Calculated properties

Calculations on a Hf3Na2Te6(001) slab in No. 12 with r2SCAN+rVV10 yield an E_surf of 0.4 J/m^2.
Calculations on strontium orthoarsenate in No. 166 with r2SCAN+rVV10 yield a magnetic moment per atom of 0.0 μB/atom.
Calculations on C2FeMgO6 in No. 148 with r2SCAN+U yield a bulk modulus B0 of 121 GPa.
With r²SCAN, we obtain for an As6Ca5Ge2(100) slab in No. 55 an E_surf of 0.5 J/m^2.
With r2SCAN+U, we obtain for O32TiW7Zn16 in No. 1 (non-spin-polarized) a formation energy from the elements of -1.8 eV/atom.
Calculations on Ca2Ge3O8 in No. 12 with G0W0 with the Bethe-Salpeter equation (from r2SCAN) (remark: estimated for the indirect exciton, with the direct one at 5.72 eV) yield a theoretical G0W0+BSE optical gap of 5.39 eV.
Calculations on an AgGa2Sc3(01-11) slab in No. 164 with r²SCAN yield an E_surf of 1.4 J/m^2.
With derived from a search for surface states (r2SCAN), we obtain for CaY2O4 in Pnma a surface-to-bulk band gap ratio (semilocal DFT) of 97 %.
Calculations on C15O48PbTi8 in No. 1 with r2SCANh yield a magnetic moment per atom of 0.0 μB/atom.
With r²SCAN, we obtain for Al3CuTi2 in No. 166 a volume of 15 Å³ per atom.
With r²SCAN, we obtain for Al2BeGeN4 in No. 121 a theoretical Eg of 3.9 eV.
Calculations on Au7Ba4F32Sb in No. 1 with HSE yield a theoretical smallest direct gap of 3.79 eV and a theoretical Eg (with SOC) of 3.88 eV.
With r2SCAN+rVV10, we obtain for ordered Mg0.5Cd0.5Te in No. 156 a calculated density of 4.78 g/cc, a formation energy ΔEcp relative to the most competing phases of 4 meV per atom and a cohesion energy of 2.81 eV/atom.
Calculations on a MnMoZr(010) slab in No. 63 with r²SCAN yield an E_surf of 2.3 J/m^2.
Calculations on AlFeSc in No. 63 with r²SCAN yield a bulk modulus B0 of 99 GPa.
With r2SCAN+rVV10, we obtain for GePtSc in No. 62 a formation energy from the elements of -1.2 eV/atom.
Calculations on the (210) surface of ZrCu4Ag in F-43m with r²SCAN yield an E_surf of 1.9 J/m^2.
Calculations on AgGaMgSe3 in No. 8 with HSE yield a theoretical smallest direct gap of 1.31 eV, a theoretical Eg (with SOC) of 1.24 eV, a calculated density of 4.74 g/cc and a formation energy ΔEcp relative to the most competing phases of 26 meV per atom.
Calculations on the (0001) surface of Sn(CO3)2 in R-3 with r2SCAN+rVV10 yield an ionisation energy of 8.1 eV.
Calculations on B2Ba2CaO6 in No. 12 with a hybrid's calculation of manganese's light (HSE06 ΔSCF on r2SCAN+U's structure, scaled to measurement) yield an emission energy Eem of Mn²⁺ of 2.051 eV.
Calculations on chalcopyrite-type zinc tin diphosphide with a search for surface states (r2SCAN) (remark: may differ on a face or cut of like energy) yield a theoretical intrusion of empty surface bands into the bulk gap of 0.41 eV, a theoretical in-gap extent of occupied surface states above the bulk VBM of 0.00 eV and a theoretical part of the energy gap Eg taken up by surface states of 0.41 eV.
Calculations on Ta2Co in I4/mcm with r2SCAN+rVV10 yield a volume of 15 Å³ per atom. As measured, it has a volume of 15.49 Å³/atom (diffraction).
Calculations on orthorhombic lead hafnium oxide in No. 55 with HSE yield a formation energy from the elements of -2.6 eV/atom.
With HSE, we obtain for AgCuIn2S2Te2 in No. 5 a theoretical Eg of 0.9 eV.